First-principles data

| compound | space group | case | experimental value | method | remark | mean atomic volume [Å³ per atom] |
|---|---|---|---|---|---|---|
| Mn5Ru | Amm2 | - | - | r2SCAN meta-GGA | - | 11.0 |
| Hf₄WMn₅ | P4/mmm, tetragonal | - | - | DFT (PBEsol) | - | 14.7 |
| NbP₂ | C2/m, monoclinic | - | - | r2SCAN meta-GGA | - | 16.1 |
| C₂GeSi | R3m, rhombohedral | - | - | DFT (PBEsol) | - | 11.6 |
| PdGeSi | P4/nmm, tetragonal | - | - | r2SCAN meta-GGA | - | 16.8 |
| MnSi₂ | Fm3̄m, cubic | - | - | DFT (PBEsol) | - | 13.4 |
| K₂LiAs | Cmcm, orthorhombic | - | - | WC | - | 30.0 |
| ScCo₂Sn | P4/mmm, tetragonal | P4/mmm ordering, 33% unlike pairs | ScCo2Sn (Fm-3m): volume 14.81 Å³/atom (diffraction) | r2SCAN meta-GGA | doubtful | 15.2 |
| MoWSi₄ | P4/nmm, tetragonal | (001)-plane biaxial strain: -1% | - | DFT (PBEsol) | - | 13.1 |
| Rh₃In₄ | R3̄m, rhombohedral | - | - | DFT (PBEsol) | - | 18.0 |
| GaSbO₄ | Pnc2, orthorhombic | - | - | r2SCAN meta-GGA | - | 10.6 |
| ReWZr₂S₈ | P3m1, trigonal | - | - | rVV10 | - | 20.6 |
| Fe₅Co₆In | Immm, orthorhombic | (001)-plane biaxial strain: -1.6% | - | MACE-MPA-0 (machine-learned potential) | - | 12.0 |
| Zr₂NbVO₈F₂ | Cm, monoclinic | - | - | PET-OMAD-S (machine-learned potential) | - | 14.0 |
| RbAlAsH | P6₃mc, hexagonal | - | - | HSE06 hybrid DFT | - | 23.3 |
| Ga2Sc3N5 | C2/m | - | - | r2SCAN meta-GGA | - | 10.7 |